Calculated properties

With r2SCAN, we obtain for hexagonal close-packed Os a polycrystalline shear modulus G of 281 GPa, an E_iso of 693 GPa, an orientation-averaged Poisson's ratio of 0.233, an elastic tensor component C11 of 789 GPa, an elastic tensor component C12 of 242 GPa and an elastic tensor component C13 of 236 GPa. In experiments on it, the shear modulus is 275.2 GPa (single crystal, Hill average of measured single-crystal constants), the Young's modulus is 675.2 GPa (single crystal, Hill average of measured single-crystal constants), the Poisson's ratio is 0.25 (hcp), the C11 is 749.5 GPa (single crystal, 300 K), the C12 is 229.9 GPa (single crystal, 300 K) and the C13 is 217.8 GPa (single crystal, 300 K).
With PBE+D3, we obtain for rock salt NV a polycrystalline shear modulus G of 169 GPa, an E_iso of 434 GPa, an orientation-averaged Poisson's ratio of 0.286, an elastic tensor component C11 of 676 GPa, an elastic tensor component C12 of 168 GPa and an elastic tensor component C13 of 168 GPa. In experiments on it, the shear modulus is 142 GPa (NaCl type) and the Young's modulus is 357 GPa (NaCl type). In experiments on NV (Fm-3m), the Poisson's ratio is 0.256 (film, VRH average of measured elastic constants), the C11 is 533 GPa (film, line-focus acoustic microscopy) and the C12 is 135 GPa (film, line-focus acoustic microscopy).
With PBE+U, we obtain for orthorhombic EuMnO₃ a polycrystalline shear modulus G of 57.1 GPa, an E_iso of 151 GPa, an orientation-averaged Poisson's ratio of 0.324, an elastic tensor component C11 of 172 GPa, an elastic tensor component C12 of 117 GPa and an elastic tensor component C13 of 100 GPa.
With rev-vdW-DF2, we obtain for olivine-type Al₂BeO₄ a polycrystalline shear modulus G of 152 GPa, an E_iso of 371 GPa, an orientation-averaged Poisson's ratio of 0.219, an elastic tensor component C11 of 414 GPa, an elastic tensor component C12 of 117 GPa and an elastic tensor component C13 of 103 GPa. Experimentally, it has a shear modulus of 158.58 GPa (olivine, 298 K, Hill average from single-crystal constants, ultrasonic pulse), a Young's modulus of 446 GPa and a Poisson's ratio of 0.3.
Calculations on helvite (Be₃Mn₄O₁₂SSi₃) with PBE0 yield a polycrystalline shear modulus G of 48.9 GPa, an E_iso of 129 GPa, an orientation-averaged Poisson's ratio of 0.324, an elastic tensor component C11 of 175 GPa, an elastic tensor component C12 of 95.9 GPa and an elastic tensor component C13 of 95.9 GPa.
With BEEF-vdW, we obtain for cubic Lu₂O₃ a polycrystalline shear modulus G of 68.7 GPa, an E_iso of 178 GPa, an orientation-averaged Poisson's ratio of 0.295, an elastic tensor component C11 of 224 GPa, an elastic tensor component C12 of 106 GPa and an elastic tensor component C13 of 106 GPa. As measured, Lu2O3 (Ia-3) has a shear modulus of 69.31 GPa (Mn2O3 type, polycrystal, 293 K, 96% dense, resonance), a Young's modulus of 200 GPa (ceramic) and a Poisson's ratio of 0.287 (polycrystal, 95.7% dense, 293 K, sonic resonance).
With r2SCAN+rVV10, we obtain for O₁₃V₆ (C2/m) a polycrystalline shear modulus G of 75.4 GPa, an E_iso of 200 GPa, an orientation-averaged Poisson's ratio of 0.326, an elastic tensor component C11 of 330 GPa, an elastic tensor component C12 of 164 GPa and an elastic tensor component C13 of 105 GPa.
With vdW-DF-cx, we obtain for MgCu2-type Al₂Ce a polycrystalline shear modulus G of 50.0 GPa, an E_iso of 123 GPa, an orientation-averaged Poisson's ratio of 0.231, an elastic tensor component C11 of 165 GPa, an elastic tensor component C12 of 32.1 GPa and an elastic tensor component C13 of 32.1 GPa. In the lab, it shows a Poisson's ratio of 0.168.
With HSEsol, we obtain for wurtzite AlN (P6₃mc) a polycrystalline shear modulus G of 131 GPa, an E_iso of 327 GPa, an orientation-averaged Poisson's ratio of 0.249, an elastic tensor component C11 of 413 GPa, an elastic tensor component C12 of 147 GPa and an elastic tensor component C13 of 115 GPa. When it is measured, the shear modulus is 135 GPa (isotropic average of measured elastic constants), the Young's modulus is 340 GPa, the Poisson's ratio is 0.25 (ceramic, hot-pressed), the C11 is 410 GPa (wurtzite, 300 K), the C12 is 149 GPa (wurtzite, 298 K) and the C13 is 99 GPa.
Calculations on spinel CdCr₂Se₄ with MS2 yield a polycrystalline shear modulus G of 28.6 GPa, an E_iso of 76.0 GPa, an orientation-averaged Poisson's ratio of 0.331, an elastic tensor component C11 of 99.8 GPa, an elastic tensor component C12 of 62.3 GPa and an elastic tensor component C13 of 62.3 GPa.
Calculations on TmZn (Pm-3m) with revTPSS yield a polycrystalline shear modulus G of 39.5 GPa, an E_iso of 100 GPa, an orientation-averaged Poisson's ratio of 0.268, an elastic tensor component C11 of 104 GPa, an elastic tensor component C12 of 56.3 GPa and an elastic tensor component C13 of 56.3 GPa. In the lab, TmZn (Pm-3m) shows a shear modulus of 38.1 GPa (single crystal, 300 K, Hill average of measured single-crystal elastic constants), a Young's modulus of 97 GPa (single crystal, 300 K, Hill average of measured single-crystal elastic constants), a Poisson's ratio of 0.27 (single crystal, 300 K, Hill average of measured single-crystal elastic constants), a C11 of 103 GPa (300 K) and a C12 of 55.2 GPa (at 300 K).
Calculations on CKN (Pmmn) with AM05 yield a polycrystalline shear modulus G of 5.15 GPa, an E_iso of 13.8 GPa and an orientation-averaged Poisson's ratio of 0.337.
Calculations on zinc-blende ZnSe (F-43m) with r2SCAN yield a polycrystalline shear modulus G of 30.5 GPa, an E_iso of 79.2 GPa, an orientation-averaged Poisson's ratio of 0.299, an elastic tensor component C11 of 90.6 GPa, an elastic tensor component C12 of 53.2 GPa and an elastic tensor component C13 of 53.2 GPa. As measured, it has a shear modulus of 29.1 GPa, a Young's modulus of 69 GPa, a Poisson's ratio of 0.28 (polycrystal, CVD), a C11 of 89.5 GPa (cubic, single crystal, 300 K, ultrasonic) and a C12 of 48.8 GPa (298 K).
Calculations on PbBi2S4 (Pnma) with AM05 (remark: it relaxed far from the starting structure) yield a polycrystalline shear modulus G of 18.0 GPa, an E_iso of 45.2 GPa, an orientation-averaged Poisson's ratio of 0.258, an elastic tensor component C11 of 39.5 GPa, an elastic tensor component C12 of 16.8 GPa and an elastic tensor component C13 of 3.8 GPa.